compound & space group & system & method & remark & result & measured \\
\hline
Ag2WS4 & I-42m & +3% uniaxial strain along [100] & PBEsol & - & theoretical band gap 1.1 eV & - \\
trigonal LaYCu$_{2}$Si$_{2}$ (lanthanum yttrium copper silicide) & P-3m1 & - & vdW-DF2 & - & volume per atom 21 Å³/atom & - \\
hexagonal LiBa$_{2}$CuP$_{2}$ (lithium barium copper phosphide) & P-6m2 & - & HSE12s & - & theoretical band gap 1.0 eV & - \\
orthorhombic TaIr intermetallic & Pnma & - & HSE06 & - & theoretical band gap 0.0 eV & - \\
Ca2Co4B4ON & Cmmm & -2.4% uniaxial strain along [100] & r2SCAN & - & volume per atom 10 Å³/atom & - \\
trigonal CaLa$_{2}$Se$_{3}$ (calcium lanthanum selenide) & P-3m1 & - & PBEsol & - & lowest zone-center optical phonon frequency (negative if imaginary) 87.03 1/cm; basal-plane ρ$_{e}$-ph at 300 K 25.30 micro-ohm cm; 300 K lattice-scattering resistivity along c 77.80 micro-ohm cm; total EPC strength λ 0.287; electronic MFP λ$_{e}$ (T = 300 K) 7.447 nm & - \\
tetragonal TiAu$_{2}$ intermetallic & I4/mmm & -1.2% biaxial strain in the (100) plane & HSE06 & - & volume per atom 17 Å³/atom & unstrained TiAu2 (I4/mmm): volume = 16.74 Å³/atom (diffraction) \\
BeCdO2 & I-42d & at 1.5 GPa & r2SCAN & - & a 4.662 angstrom; cell parameter along the c axis 7.611 angstrom; ρ$_{calc}$ 6.161 g/cc; mean nearest-neighbour (NN) spacing 1.799 angstrom; minimum first-shell coordination distance d$_{min}$ of Be 1.657 angstrom; longest center-to-vertex distance in the Be coordination polyhedron 1.657 angstrom & - \\
tetragonal Cd$_{6}$SeTe$_{5}$ & P-4m2 & - & TASK & - & directionally averaged hole effective mass (harmonic mean) 0.276 mₑ & - \\
LuCuOTe & P4/nmm & - & r²SCAN+D3(BJ)-ATM & without LO-TO splitting & maximum zone-center phonon frequency (no LO-TO splitting) 524 1/cm & - \\
monoclinic SrCaSn$_{4}$Se$_{6}$ (strontium calcium tin selenide) & C2/m & - & r²SCAN+rVV10 & doubtful: it includes the strain energy of another functional's geometry & E$_{mix}$ (ref. CaSn$_{2}$Se$_{3}$ and SrSn$_{2}$Se$_{3}$, both Immm) -0.522 meV per atom & - \\
monoclinic CGeSi$_{3}$Sn$_{5}$ & Cm & -3% biaxial strain in the (001) plane & r2SCAN & - & longest center-to-vertex distance in the Si coordination polyhedron 2.611 angstrom; out-of-plane strain normal to (001) 2.382 % & - \\
monoclinic Cd$_{2}$TiO$_{4}$ (cadmium titanium oxide) & C2/m & - & r²SCAN+rVV10 & - & theoretical minimum direct energy gap 2.460 eV & - \\
tetragonal AlInLa$_{2}$O$_{2}$Sr$_{4}$ & I4/mmm & on the lattice of Ca4La2AlInO2 & LDA (VWN) & - & theoretical band gap 0.0 eV & - \\
trigonal Al$_{3}$InN$_{2}$P$_{2}$ & P3m1 & - & LDA (VWN) & - & near-Fermi-level density of states (DOS, window half-width ≈ 0.2 eV) 0.090 states/eV per atom & - \\
trigonal LiZrSe$_{2}$ (lithium zirconium selenide) & P-3m1 & +0.75% uniaxial strain along [0001] & TM & - & volume per atom 20 Å³/atom & - \\